Q: What does r2SCAN+rVV10 give for ordered W0.75Mo0.25Se2 (space group P-6m2) (in the W3MoS8 lattice)?
A: The lowest optical phonon at the zone centre (negative if imaginary) is 25.89 cm⁻¹.

Task: estimate the AM05 result for TaW2Cr (space group Imm2).
Answer: volume 15 Å³/atom

Q: What does DFT (PBEsol) give for YNbO4 (yttrium orthoniobate) (space group F-43m) (remark: without LO-TO splitting)?
A: The highest zone-center phonon frequency is 948 cm-1.
When YNbO4 (M fergusonite (monoclinic), C2/c) is measured, the highest zone-centre phonon is 815 cm⁻¹ (powder, Raman-active modes only, Raman spectroscopy).

Task: estimate the PET-OMAD-S (machine-learned potential) result for BaAg2S2 (space group I4/mmm).
Answer: volume 22 Å³/atom
Experimentally, BaAg2S2 (P-3m1) has a volume of 23.97 Å³/atom (diffraction).

Q: What does GFN1-xTB (tight binding) give for ordered Ta0.125Nb0.875 (space group P4/mmm)?
A: The elastic constant C44 is 48.64 GPa, the Poisson's ratio (Hill average) is 0.333, the longitudinal speed of sound in a polycrystal is 4.275 km/s, the transverse speed of sound in a polycrystal is 2.141 km/s and the elastic Debye temperature is 269.0 K.

Q: What does DFT (PBEsol) give for ordered Hf0.75Ti0.25C (space group Pmmm)?
A: The formation energy is -1.0 eV/atom.

Task: estimate the PET-OMat-S (machine-learned potential) result for Co2NiGe2 (space group R3m).
Answer: volume 12 Å³/atom

Task: estimate the DFT-LDA result for Cd3S2Te (space group Imm2).
Answer: calculated smallest direct gap 0.273 eV

Q: What does DFT (PBEsol) give for SrRu2Ga3 (space group P6/mmm) (in the CaRu2Ga3 lattice)?
A: The resistivity from phonons at 300 K (in the basal plane) is 94.11 μΩ cm, the resistivity from phonons at 300 K (along c) is 24.10 μΩ cm, the electron-phonon coupling constant λ is 0.575 and the electrons' mean free path at 300 K is 3.921 nm.

Task: estimate the TM result for ordered Ga0.75Al0.25P0.25As0.75 (space group R3m).
Answer: calculated smallest direct gap 1.320 eV

Q: What does DFT (PBEsol) give for Zr2MoAu (space group Fm-3m) (+3% (001) biaxial strain) (remark: without LO-TO splitting)?
A: The highest zone-center phonon frequency is 207 cm-1.

Task: estimate the DFT (PBEsol) result for ZnTa2O6 (zinc tantalate) (space group Imm2) (remark: doubtful).
Answer: mean electron effective mass 0.79 m_e

Task: estimate the r2SCAN meta-GGA result for ordered AlP0.8As0.2 (space group I-4) (under 2 GPa pressure) (remark: without LO-TO splitting).
Answer: highest zone-center phonon frequency 449 cm-1

Q: What does HSE12 give for LaAlSe2 (space group P21/m)?
A: The calculated smallest direct gap is 1.889 eV.

Q: What does DFT-LDA give for Li2InBS4 (space group I-4)?
A: The calculated smallest direct gap is 2.900 eV.

Q: What does optPBE-vdW give for AlBN2 (space group Pmc21) (-2.4% (100) biaxial strain)?
A: The calculated smallest direct gap is 4.660 eV.